Calculated properties

MoSn3S8 (space group R-3m, No. 166), biaxially strained by -1.2% in the (0001) plane
functional: PET-MAD-S 1.6 (machine-learned potential)
volume: 23.2 Å³/atom

TiVGe2 (space group Pmm2, No. 25)
functional: PBE
transverse speed of sound in a polycrystal: 3.005 km/s
elastic Debye temperature: 402.0 K

PbZrO3 (space group Amm2), +2% biaxial strain in the (001) plane
functional: RPBE
mean electron mass: 0.36 m_e

In3GaSbAs3 (space group Pmm2, No. 25), biaxially strained by +1% in the (001) plane
functional: r2SCAN
lattice constant a: 4.353 Å
lattice constant b: 4.379 Å
lattice constant c: 12.13 Å
density: 5.461 g/cm³
mean distance to the nearest neighbour: 2.627 Å
shortest distance from As to its first shell of neighbours: 2.546 Å

HfNb3Al2C2 (space group P3m1, No. 156)
functional: r2SCAN+rVV10
remark: doubtful: it includes the strain energy of another functional's geometry
energy of formation: -0.68 eV/atom

Ca2Mg4SbBi3 (space group Cm)
functional: LDA
volume: 28.3 Å³/atom

WCrAlC (space group P63mc)
functional: PBE
density of states within about 0.2 eV of the Fermi level: 0.733 states/eV per atom

AgIn (space group P-6m2)
functional: r2SCAN
density of states within about 0.2 eV of the Fermi level: 0.274 states/eV per atom
mean Fermi velocity: 12.06 10⁵ m/s

Y6InGaN8 (space group C2/m, No. 12), uniaxial strain ε = -1.6% along [010]
functional: MACE-MPA-0 (machine-learned potential)
volume: 13.8 Å³/atom

PtCu3 (space group Pm-3m, No. 221)
functional: PBEsol
remark: doubtful
mean Fermi velocity: 5.463 10⁵ m/s

zincblende cadmium sulfide, uniaxial strain ε = -3% along [001]
functional: Stillinger-Weber (force field)
volume: 24.5 Å³/atom
observed: unstrained CdS (F-43m): volume 24.81 Å³/atom (diffraction)

rhombohedral iron(III) fluoride (space group R-3c, No. 167), biaxially strained by -1.5% in the (0001) plane
functional: HSE03
calculated band gap: 5.11 eV

Li3LaBi2 (space group P-3m1, No. 164), biaxially strained by -2% in the (0001) plane
functional: RPBE
remark: without LO-TO splitting
top optical phonon: 355 cm-1

NaH (space group Fm-3m)
functional: r2SCAN
energy of formation: -0.29 eV/atom
observed: formation enthalpy -56.31 kJ/mol (rock salt)

Li3InN2 (space group I41/amd)
functional: SCAN
calculated smallest direct gap: 0.362 eV

LaMnSi2 (space group Cmcm)
functional: PBEsol
volume: 18.0 Å³/atom
observed: volume 18.86 Å³/atom (293 K, diffraction)